HSE06 gives MgCu2SiS4 (space group Pmn21) (+1.5% biaxial strain in the (100) plane, other dimensions held) a computed band gap E<sub>g</sub> of 2.96 eV. In the lab, unstrained MgCu2SiS4 (orthorhombic, Pmn21) shows a band gap of 3.2 eV.

PBEsol gives Ag2 Hg1 S2 Se2 Sn1 (space group P1) (P1 order with 50% unlike pairs) a computed band gap E<sub>g</sub> of 0.00 eV.

r²SCAN0 gives Ag5Se2Cl (space group C2/m) (+2.4% biaxial strain in the (001) plane) a computed band gap E<sub>g</sub> of 2.28 eV.

HSE12s gives Co4 Cu1 Ni1 Pt4 (space group Cm) (at 4.5 GPa) a computed band gap E<sub>g</sub> of 0.00 eV.

BLYP gives Pd5Sn (space group Pmmn) (on the lattice of Pd5Al) a computed band gap E<sub>g</sub> of 0.00 eV.

PBEsol predicts that AgTiBi2Te4 (space group P2/m) (at 2 GPa) has a computed band gap E<sub>g</sub> of 0.00 eV.

HISS gives NbFeNi (space group Pma2) a computed band gap E<sub>g</sub> of 0.00 eV.

vdW-DF2 predicts that C1 Cl2 O1 S1 (space group P2<sub>1</sub>/c) has a computed band gap E<sub>g</sub> of 2.42 eV.

PBEsol gives Hg2 Si1 Te4 (space group I-42m) a computed band gap E<sub>g</sub> of 0.68 eV.

OFR2 predicts that O7 Sc2 Ti2 (space group Fd-3m) (at 16 GPa) has a computed band gap E<sub>g</sub> of 2.33 eV.

rSCAN predicts that In3Al5PAs7 (space group Pm) has a computed band gap E<sub>g</sub> of 1.53 eV.

HSE06 gives Ga3 In3 N1 Sb5 (space group Pmm2) a computed band gap E<sub>g</sub> of 0.00 eV.

PBEsol predicts that Cs3RhF6 (space group C2/m) has a computed band gap E<sub>g</sub> of 2.03 eV.

r²SCAN+D3(BJ) gives Au1 Cu1 (space group Pm-3m) a computed band gap E<sub>g</sub> of 0.00 eV.

HSE06 predicts that NiAs-type MgS (space group P6<sub>3</sub>/mmc) has a computed band gap E<sub>g</sub> of 4.47 eV.

TM gives Ga6 Y1 Zn2 (space group P6/mmm) (on the lattice of YAl2Ga6) a computed band gap E<sub>g</sub> of 0.00 eV.

PBEsol gives Bi2 Fe1 La6 (space group P-62m) a computed band gap E<sub>g</sub> of 0.00 eV.

PBEsol gives Mg2 Mn1 Se3 (space group Imm2) (spins parallel) a computed band gap E<sub>g</sub> of 1.19 eV.

HSE06 predicts that Br1 Mg1 Sb1 Te2 (space group C2/m) has a computed band gap E<sub>g</sub> of 1.80 eV.

DSH gives C<sub>6</sub>H<sub>15</sub>N<sub>3</sub>O<sub>7</sub> (space group P2<sub>1</sub>) a computed band gap E<sub>g</sub> of 8.76 eV.

HSE06 gives CrPt4NiP (space group P4/mmm) a computed band gap E<sub>g</sub> of 0.00 eV.

HSE06+D3(BJ) gives C<sub>28</sub>H<sub>32</sub>CdO<sub>9</sub> (space group C2) (at 3 GPa) a computed band gap E<sub>g</sub> of 3.53 eV.

r²SCAN+D3(BJ)-ATM predicts that C<sub>18</sub>H<sub>18</sub>Br<sub>2</sub>N<sub>2</sub>O<sub>2</sub> (space group P-1) (at 1 GPa) has a computed band gap E<sub>g</sub> of 3.59 eV.

PBEsol gives UOs2 (space group Fd-3m) a computed band gap E<sub>g</sub> of 0.00 eV.

HSE06+D3 predicts that β-InSe (+2.4% shear strain between [1-100] and [11-20]) has a computed band gap E<sub>g</sub> of 1.27 eV. As measured, InSe (P63/mmc) has a band gap of 1.34 eV (as the energy of the lowest free exciton, at 17 K, by optical absorption, on a single crystal).

HSEsol gives C8H9NSe (space group P-1) (+0.75% biaxial strain in the (001) plane) a computed band gap E<sub>g</sub> of 2.83 eV.

PBEsol predicts that Cu4IrNiAl6 (space group P4mm) (on the lattice of Ru4IrNiAl6) has a computed band gap E<sub>g</sub> of 0.00 eV.

BEEF-vdW gives Hg4 Mg3 Se2 Te5 (space group R3m) (-1.6% uniaxial strain along [0001]) a computed band gap E<sub>g</sub> of 0.00 eV.

DSH predicts that K6 O1 Se2 (space group P-3m1) (+3% shear strain between [1-100] and [0001]) has a computed band gap E<sub>g</sub> of 3.84 eV.

HSE06 predicts that rhombohedral BiAlO<sub>3</sub> (space group R3c) (+1.2% uniaxial strain along [11-20]) has a computed band gap E<sub>g</sub> of 4.10 eV.

LDA gives NiAuAg3In (space group P-6m2) (on the lattice of NiAuCu3In) a computed band gap E<sub>g</sub> of 0.00 eV.

PBEsol predicts that LaNd2SnO (space group P4/mmm) (+2% biaxial strain in the (001) plane) has a computed band gap E<sub>g</sub> of 0.00 eV.